DFT results

## trigonal YScInN3 in P3m1
SevenNet-0+D3(BJ) (machine-learned potential) results
formation energy: -1.27 eV/atom

## tetragonal RbLaSn2O6 in I-42m
MACE-MPA-0 (machine-learned potential) results
formation energy: -2.19 eV/atom

## rhombohedral La2Au4GaSb in R-3m
GGA-PBEsol results
formation energy: -0.67 eV/atom

## MnCoTe in F-43m
revTPSS results
formation energy: -0.10 eV/atom

## orthorhombic Co5NiGe3Si3 in Imm2
LDA results
remark: doubtful: it includes the strain energy of another functional's geometry
formation energy: -0.25 eV/atom

## orthorhombic SrV2As2O10 in Fdd2
PBE+U results
formation energy: -2.30 eV/atom

## trigonal Zn3SSeTe in P3m1
PET-OMat-S+D3(BJ) (machine-learned potential) results
formation energy: -0.59 eV/atom

## BaSrZr2O6 in P4/mmm
GGA-PBEsol results
formation energy: -3.37 eV/atom

## monoclinic Co3Ni4Ag in P2/m
SevenNet-0 (machine-learned potential) results
formation energy: 0.20 eV/atom

## trigonal HfSi7C4Ge4 in P3m1
PET-MAD-S 1.6 (machine-learned potential) results
remark: doubtful: it includes the strain energy of another functional's geometry
formation energy: 0.20 eV/atom

## tetragonal BaSrHfTiO6 in I-4
GGA-PBEsol results
formation energy: -3.36 eV/atom

## monoclinic Ta5TiN3 in Cm
GGA-PBE results
formation energy: -1.01 eV/atom

## tetragonal BaPbO2S in P4/mmm
MACE-MPA-0 (machine-learned potential) results
formation energy: -1.40 eV/atom

## tetragonal LaCo2B2 in I4/mmm
SevenNet-l3i5 (machine-learned potential) results
formation energy: -0.51 eV/atom

## trigonal HfPtSe3Te in P3m1
optB88-vdW results
formation energy: -0.89 eV/atom

## tetragonal Ge3In2O6 in I4/mmm
GGA-PBE results
remark: doubtful: it includes the strain energy of another functional's geometry
formation energy: -0.89 eV/atom

## La2MnVO6 in R-3
GGA-PBE results
formation energy: -2.78 eV/atom

## Ti2TaWCo8 in P3m1
GGA-PBE results
formation energy: -0.20 eV/atom

## D019 MoRh3 in P63/mmc
r²SCAN results
remark: doubtful: it includes the strain energy of another functional's geometry
formation energy: -0.26 eV/atom

## ThCr2Si2-type BaPd2As2
GGA-PBEsol results
remark: doubtful: it includes the strain energy of another functional's geometry
formation energy: -0.75 eV/atom

## orthorhombic CsInSeTe in Pmm2
LAK results
remark: doubtful: it includes the strain energy of another functional's geometry
formation energy: -0.86 eV/atom

## rhombohedral NbSbI in R3m
PET-MAD-S 1.6 (machine-learned potential) results
remark: doubtful: it includes the strain energy of another functional's geometry
formation energy: -0.11 eV/atom

## LiNbO3-type NiTiO3
revPBE results
remark: doubtful: it includes the strain energy of another functional's geometry
formation energy: -2.12 eV/atom
measured: NiTiO3 (R-3): formation enthalpy -1201 kJ/mol (298 K)

## L11 PtCo in R-3m
GGA-PBEsol results
remark: not the ground state; doubtful: it includes the strain energy of another functional's geometry
formation energy: 0.06 eV/atom
measured: PtCo (P4/mmm): formation enthalpy -25 kJ/mol (thermochemical compilation)

## hexagonal CuHg4As3 in P-6m2
PBE+D3(BJ) results
remark: doubtful: it includes the strain energy of another functional's geometry
formation energy: 0.28 eV/atom

## rhombohedral Co4NiSi10 in R-3m
GGA-PBEsol results
formation energy: -0.58 eV/atom

## Au6BSi2 in P-62m
GGA-PBE results
formation energy: 0.26 eV/atom

## orthorhombic KScTi2O6 in Amm2
LDA results
remark: doubtful: it includes the strain energy of another functional's geometry
formation energy: -3.46 eV/atom

## rhombohedral Nb3VC2N2 in R3m
PET-OMAD-S (machine-learned potential) results
formation energy: -0.87 eV/atom

## ZrSi2N4 in I-42d
SevenNet-0 (machine-learned potential) results
formation energy: -1.12 eV/atom

## ZrPtNi2Si4 in Pm
optB88-vdW results
remark: doubtful: it includes the strain energy of another functional's geometry
formation energy: -0.43 eV/atom

## HfNbV2O8 in P2
GGA-PBEsol results
formation energy: -2.78 eV/atom